formula	space group	experimental value	functional	remark	highest zone-center phonon [cm-1]
WS2	P63/mmc	highest zone-centre phonon 438.3 cm⁻¹ (powder, 300 K, infrared reflectance)	PET-OMat-S+D3(BJ) (machine-learned potential)	without LO-TO splitting	436